Calculated properties

We ran DFT-PBE on the tetragonal FeCu$_3$ (110) surface [P4/mmm] (d$_{slab}$ = 3.6 Å) and found that its density of states within about 0.2 eV of the Fermi level is 0.581 states/eV per atom, its spin polarisation near the Fermi level is -39.67 % and its largest spin moment on one atom is 2.851 μB.
When a 2D slab of orthorhombic Sb$_2$Te$_3$ [Pnma] (2L) is calculated with PBE+D3(BJ), the ionization potential is 4.59 eV.
We ran DFT (r2SCAN) on a 2D slab of rhombohedral WSSe [R3m] (3L) (remark: doubtful) and found that its ionization potential is 5.80 eV.
We ran DFT-PBEsol on KLiBi2O6 [R32] and found that its density is 6.841 g/cm³, its mean distance to the nearest neighbour is 2.154 Å, its lattice constant a is 5.745 Å, its lattice constant c is 14.27 Å, its mean distance from Li to its 3 nearest neighbours is 2.168 Å and its mean distance from K to its 3 nearest neighbours is 2.477 Å.
When $\mathrm{Nb_{W}}$ (next to 6 Se) in trigonal ordered WSe$_{1.5}$Te$_{0.5}$ [P3m1] (site fraction 1/8) is calculated with SevenNet-l3i5 (machine-learned potential) (remark: doubtful: it includes the strain energy of another functional's geometry), the substitution energy is -0.74 eV.
When the rhombohedral LiBiO$_3$ (11$\bar{2}$0) surface [R$\bar{3}$c] (d$_{slab}$ = 10.9 Å) is calculated with DFT-PBEsol, the ionization potential is 7.52 eV.
When the (11-20) surface of MgBeO2 [P3m1] (13.5 Å film) is calculated with DFT-PBEsol, the surface energy is 0.58 J/m².
We ran DFT-PBEsol on the CrB-type NiB (001) surface (d$_{slab}$ = 6.0 Å) (remark: doubtful: it includes the strain energy of another functional's geometry) and found that its surface energy is 2.85 J/m².
We ran HSE06@PBE on a neutral S vacancy (next to 3 Ge) in SnGeSSe [Pm] (32-atom cell) and found that its calculated widest gap near the Fermi level is 0.352 eV and its calculated gap between filled and empty levels is 0.352 eV.
We ran DFT-PBE on the w-BN (11$\bar{2}$0) surface [P6$_3$mc] (d$_{slab}$ = 11.5 Å) and found that its calculated band gap is 3.99 eV. Experiment gives bulk BN (phase not stated) a band gap of 6.4 eV (300 K, indirect).
We ran r2SCAN+D3(BJ) on monoclinic ordered SnPtS$_{3.5}$Se$_{0.5}$ [Cm] and found that its mean spacing of the layers is 5.773 Å.
When the orthorhombic Na$_5$LiC$_6$ (010) surface [Imm2] (d$_{slab}$ = 18.2 Å) is calculated with PET-OMat-S (machine-learned potential), the surface energy is 0.40 J/m².
When the orthorhombic W$_2$MoSi$_6$ (001) surface [C222] (d$_{slab}$ = 13.2 Å) is calculated with r2SCAN+rVV10, the work function is 4.29 eV.
We ran DFT (r2SCAN) on the monoclinic Pt$_3$Ag$_2$ (001) surface [C2/m] (d$_{slab}$ = 9.0 Å) and found that its work function is 4.36 eV.
We ran PBEsol+D3(BJ) on the (100) surface of MgO [P42/mnm] (13.9 Å film) (remark: doubtful: it includes the strain energy of another functional's geometry) and found that its surface energy is 1.23 J/m². Experimentally, MgO (Fm-3m) has a surface energy of 1.2 J/m² ((100) face, fracture energy, fracture experiments).
When the tetragonal NaGaSe$_2$ (101) surface [I4/mcm] (d$_{slab}$ = 9.9 Å) is calculated with DFT-PBE, the surface energy is 0.39 J/m².
When the (010) surface of Sb4AsPS4 [Cm] (7.9 Å film) is calculated with DFT-PBEsol, the ionization potential is 5.23 eV.
When diamond-cubic Ge [Fd$\bar{3}$m] is calculated with DFT (LDA), the calculated band gap is 0.29 eV.
When a (110) slab of hieratite (K$_2$SiF$_6$) (d$_{slab}$ = 11.4 Å) is calculated with HSEsol, the calculated band gap is 8.97 eV. In experiments on bulk K2SiF6 (Fm-3m), the optical gap is 9.6 eV (powder, 7.3 K, exciton peak in synchrotron VUV luminescence excitation spectrum).
When $\mathrm{Sb_{Te}}$ in rhombohedral ordered HgS$_{0.5}$Te$_{0.5}$ [R3m] (site fraction 1/7) is calculated with DFT-PBEsol, the substitution energy is 0.76 eV.
When As substituting for C (site 1 of 3) in Ti6C5N [C2/m] (1 in 15) is calculated with rev-vdW-DF2 (remark: doubtful: it includes the strain energy of another functional's geometry), the substitution energy is 2.78 eV.
When $\mathrm{P_{O}}$ in hematite (Fe$_2$O$_3$) (8.33% P doping) is calculated with DFT-PBEsol, the density of states within about 0.4 eV of the Fermi level is 0.759 states/eV per atom, the spin polarisation near the Fermi level is -52.49 %, the net spin moment of the cell is 12.81 μB and the largest spin moment on one atom is 2.656 μB.
When rhombohedral ordered Mg$_{0.2}$Zn$_{0.8}$S [R3m] is calculated with HSEsol, the calculated band gap is 3.35 eV.
When monoclinic HfTa$_2$Ge$_4$Si$_2$ [P2] is calculated with DFT-PBE (remark: doubtful: it includes the strain energy of another functional's geometry), the formation energy is -0.34 eV per atom.
When a 2D slab of trigonal H$_2$P$_2$ZrO$_6$ [P$\bar{3}$m1] (2L) is calculated with hybrid DFT (HSE06), the electron affinity is 1.61 eV.
We ran HSE06@PBE on the wurtzite ZnTe (10$\bar{1}$0) surface [P6$_3$mc] (d$_{slab}$ = 3.8 Å) and found that its calculated smallest direct gap is 2.945 eV. In experiments on ZnTe (P63mc), the band gap is 2.3 eV (nanostructure, micro-photoluminescence of single nanowires at room temperature).
When the (010) surface of HfZrO4 [Pmmn] (5.4 Å film) is calculated with HSE06@PBE, the electron affinity is 1.66 eV.
When ε-Fe is calculated with DFT (LDA), the density of states within about 0.2 eV of the Fermi level is 1.145 states/eV per atom and the mean Fermi velocity is 3.810 10⁵ m/s.
When trigonal Ga$_2$AlN$_3$ [P3m1] is calculated with DFT-PBE, the lattice constant a is 3.188 Å and the lattice constant c is 15.52 Å.
We ran DFT-PBEsol on rhombohedral ordered Mg$_{0.5}$Zn$_{0.5}$Sn$_{0.5}$Ge$_{0.5}$O$_3$ [R3] and found that its volume is 10.7 Å³ per atom.
When wurtzite-stannite Cu$_2$MnSiS$_4$ is calculated with DFT (LDA), the net magnetic moment is 0.62 μB per atom.
We ran vdW-DF on a sheet of 3R-WS2 [R3m] (2 layers) and found that its cleavage energy is 0.36 J/m².